First-principles data

Formula	Space group	Case	Theory	Calculated band gap [eV]	lab value
orthorhombic Na2ZnGeO4 (010)	C2221	thickness t = 7.7 Å	HSE06@PBE	3.93	-
Al5P2As3	Cm	(010) surface, 4.0 Å film	HSE03	2.57	-
orthorhombic Cs2PbSnBr5Cl	Amm2	-	HSE06 hybrid DFT	1.35	-
cubic ordered TiNiSi0.25Ge0.75	P-43m	-	PBE0	1.60	-
Si (elemental silicon)	-	-	HSE06@PBE	1.18	band gap = 1.11 eV (diamond structure)
trigonal LaYO3 (lanthanum yttriate)	P3m1	(11-20) facet, thickness t = 3.8 Å	HSE06@PBE	4.33	-
monoclinic Ir2PtAl4	C2/m	-	DFT-LDA	0.00	-
trigonal LaScTe3	P3m1	-	HSE06 hybrid DFT	1.67	-
hexagonal yttrium disilicide (11-20)	-	thickness t = 10.2 Å	r2SCAN meta-GGA	0.00	bulk YSi2 (phase not stated): band gap = 0 eV (metallic, no gap)
2H-Si0.5Ge0.5	-	-	HSE06@PBE	1.00	Si0.5Ge0.5 (alloy, amorphous): optical gap = 1.45 eV (film, hydrogenated a-Si,Ge:H, about 50 at.% Ge, glow discharge, Tauc plot)
monoclinic ordered Sc0.5In0.5N	C2/m	-	HSE06 hybrid DFT	2.61	-
orthorhombic MnCoP (010)	Pnma	thickness t = 5.1 Å	DFT (PBE)	0.00	-
rhombohedral ordered NaLiTe0.5Se0.5	R3m	-	r2SCAN+D3(BJ)	2.76	-
monoclinic ordered Na0.5Li0.5Si2N3	Cm	-	HSE06 hybrid DFT	6.06	-
orthorhombic HfSnO4	Pmmm	-	DFT-LDA	1.94	-
monoclinic RbGeCl3 (rubidium germanium trichloride)	P21/m	-	DFT (PBEsol)	3.53	optical gap = 3.9 eV (powder, UV-visible absorption edge)
tetragonal SrCdSi3 (100)	I4mm	thickness t = 4.6 Å	r2SCAN+D4	0.00	-
LiRuGa2	Fm-3m	(110) surface, 6.4 Å film	DFT (PBE)	0.00	-
monoclinic ordered BiSbSe0.5S1.5Te	Pm	-	PBE+D3(BJ)	0.74	-
rhombohedral FeNi (11-20)	R-3m	thickness t = 7.6 Å	DFT (PBE)	0.00	-
HfZrTi4N6	Pm	-	r2SCAN meta-GGA	0.00	-
orthorhombic ordered GaAs0.8Sb0.2 (100)	Imm2	thickness t = 4.1 Å	DFT (PBEsol)	1.37	-
Ni2Cu3	C2/m	(001) surface, 4.0 Å film	DFT (PBEsol)	0.00	-
orthorhombic GaTeCl	Pnnm	-	PBE+D3	2.23	-
zinc-blende ZnS (110)	F-43m	thickness t = 3.8 Å	DFT (PBE)	2.83	bulk ZnS (cubic, F-43m): band gap = 3.68 eV (298 K)
tetragonal SrTiO3	I4/mcm	(100) surface, 11.1 Å film	r2SCAN meta-GGA	2.92	bulk SrTiO3 (perovskite, I4/mcm): band gap = 3.26 eV (single crystal, 3 K, optical absorption)
trigonal ordered SnS0.5Se1.5	P-3m1	2D form, 2L	DFT-LDA	0.57	-
Na3HF2	C2/m	(100) surface, 5.0 Å film	HSE06@PBE	4.14	-
BaSeS3	P21/m	(001) surface, 13.6 Å film	LAK	1.61	-
6H-cadmium(II) iodide	P-3m1	2D form, 2L	HSE06+D3(BJ)	3.31	bulk CdI2 (phase not stated): band gap = 3.5 eV
trigonal PbSnSSe (11-20)	P3m1	thickness t = 8.2 Å	DFT (PBE)	0.66	-
rutile titania (100)	-	thickness t = 11.5 Å	r2SCAN meta-GGA	2.46	bulk TiO2 (rutile, P42/mnm): band gap = 3.1 eV (bulk)